Simulation summary

| formula | space group | case | method | remark | result | measured |
|---|---|---|---|---|---|---|
| Pb3Ti2SnO9 | Cm | +1.5% biaxial strain in the (001) plane | DFT (PBE) | - | maximum first-shell bond length around oxygen 2.089 Å; perpendicular strain ε_⊥ along the (001) normal -0.814 % | - |
| RbLi2Sb | Fm-3m | - | PBE+D4 | - | lowest ω_opt(Γ) (< 0 if imaginary) 92.47 1/cm | - |
| ordered Sr0.5Ca0.5RuO3 | I-42m | +3% strain applied along the [110] axis | DFT (PBEsol) | - | atomic volume 11.6 Å³ per atom | - |
| Cd2SeSO8 | Amm2 | - | PBE+U | - | hole effective mass (harmonic mean over directions) 1.587 m_0 | - |
| Ti2W3CN4 | P3m1 | - | DFT (PBEsol) | - | length of lattice vector a 2.869 Å; unit-cell edge length c 13.89 Å; ρ 12.00 g cm⁻³; average distance from each atom to its closest neighbor 2.138 Å; shortest Ti–X distance (X in the first shell) 2.117 Å; maximum first-shell bond length around titanium 2.205 Å | - |
| w-BN | P63mc | -2.4% biaxial strain in the (0001) plane | PBE+D4 | - | atomic volume 5.6 Å³ per atom | unstrained BN (F-43m): volume 5.91 Å³/atom (diffraction) |
| GdMn4Fe2Sn6 | Cmm2 | - | PBE+U | - | E_form -0.11 eV atom⁻¹ | - |
| Ba4VO6 | R-3c | - | PBE+U | - | length of lattice vector a 10.31 Å; unit-cell edge length c 12.64 Å | - |
| V2WRe | Fm-3m | - | DFT (PBEsol) | - | bulk modulus K 287 GPa | - |
| Sm2Mn3Si6 | Amm2 | - | DFT (PBE) | - | length of lattice vector a 5.547 Å; lattice parameter b 5.553 Å; unit-cell edge length c 24.85 Å | - |
| D03 Mn3Si | - | - | DFT (PBEsol) | doubtful | E_form -0.37 eV atom⁻¹ | formation enthalpy -137 kJ/mol (298 K) |
| LaCeAl2Sn2 | P-6m2 | - | DFT (PBEsol) | - | maximum local spin moment 0.814 Bohr magnetons | - |
| Mg4Zn3O7 | R-3m | R-3m ordering, 43% unlike pairs | rigid-ion Morse (force field) | without LO-TO splitting | maximum zone-center phonon frequency (no LO-TO splitting) 722 1/cm | - |
| GeSi7C8 | P3m1 | -1.5% uniaxial strain along [0001] | PET-OMat-S (machine-learned potential) | - | atomic volume 10.6 Å³ per atom | - |
| AuBr | P4_2/ncm | -4.5% strain applied along the [100] axis | PBE+D3(BJ) | - | unit-cell edge length c 12.48 Å; ρ 8.495 g cm⁻³; average distance from each atom to its closest neighbor 2.491 Å; shortest Br–X distance (X in the first shell) 2.491 Å; maximum first-shell bond length around bromine 2.491 Å; strain averaged over the two transverse directions 1.861 % | unstrained AuBr (P42/ncm): a = 4.296, c = 12.146 Å (diffraction); unstrained AuBr (phase not stated): density 7.9 g/cm³ |
| CaAgAs | P-62m | -1.6% biaxial strain in the (0001) plane | DFT (PBE) | - | E_strained − E_unstrained 4.225 meV atom⁻¹; average of the two in-plane principal stresses (tension taken as positive) -1.945 GPa | - |
| PtCu4Al2 | R3m | - | EAM (force field) | without LO-TO splitting | maximum zone-center phonon frequency (no LO-TO splitting) 289 1/cm | - |
| Hf2Nb2TiC5 | I4mm | - | SCAN | - | density of states N(E) averaged over approximately E_F ± 0.2 eV 0.257 states/eV per atom | - |
| nitratine (NaNO3) | R-3c | (0001) biaxial strain, ε = -1.2% | PBE+D3 | - | atomic volume 12.5 Å³ per atom | unstrained NaNO3 (R-3c): volume 12.69 Å³/atom (diffraction) |
| beta-NaGaO2 | - | - | DFT (PBEsol) | - | shear modulus (VRH average) 32.86 GPa; VRH-averaged elastic modulus E 86.44 GPa; Poisson's ratio (Hill) 0.315; aggregate compressional wave velocity V_P 5.570 km/s; isotropic aggregate V_S 2.894 km/s | - |
| ordered Hf0.5Zr0.5SSe | - | nanosheet, in-plane strain: +2%, biaxial | optB86b-vdW | - | E_strained − E_unstrained 8.141 meV atom⁻¹; average in-plane stress (tensile positive) 1.647 N/m | - |
| BaCa2Ti3O9 | Cmmm | - | DFT (PBE) | - | atomic volume 12.2 Å³ per atom | - |
| ordered In0.75Ga0.25Te | - | nanosheet, in-plane strain: -1.5%, biaxial | DFT (PBE) | - | average distance from each atom to its closest neighbor 2.749 Å; vertical height h between the lowest and highest atoms 5.635 Å; shortest In–X distance (X in the first shell) 2.658 Å; maximum first-shell bond length around indium 2.874 Å | - |
| ZnIn2Se4 | Aem2 | under biaxial strain of +2.4% in the (001) plane, other dimensions fixed | SCAN | - | CBM effective mass 0.14 m_0 | - |
| GeSc2Te4 | - | nanosheet | DFT (PBEsol) | without LO-TO splitting | maximum zone-center phonon frequency (no LO-TO splitting) 248 1/cm | - |
| Ba2PbSnO6 | P4/mmm | - | r2SCAN meta-GGA | doubtful | density of states N(E) averaged over approximately E_F ± 0.2 eV 0.021 states/eV per atom | - |
| SnPtS4 | P3m1 | (0001) biaxial strain, ε = +0.8% | PBE+D3(BJ) | - | CBM effective mass 0.55 m_0 | - |
| InBi | P4/nmm | - | PET-OMAD-S (machine-learned potential) | - | atomic volume 29.0 Å³ per atom | volume 29.88 Å³/atom (diffraction) |
| Zr2VRu3Si3 | Amm2 | strained +5.4% in shear between [100] and [010] | TPSS | - | computed bandgap 0.00 eV | - |
| SnGeSiTe6 | Cc | - | r2SCAN meta-GGA | - | hole effective mass (harmonic mean over directions) 0.520 m_0 | - |
| WS2 | - | nanosheet, uniaxially strained in-plane by +0.5%, normal to a shortest lattice vector | DFT (PBE) | - | ionization potential (IP) 5.72 eV | - |
| Pb2RuSnO6 | P4/mmm | - | SCAN | doubtful: it includes the strain energy of another functional's geometry | E_form -1.32 eV atom⁻¹ | - |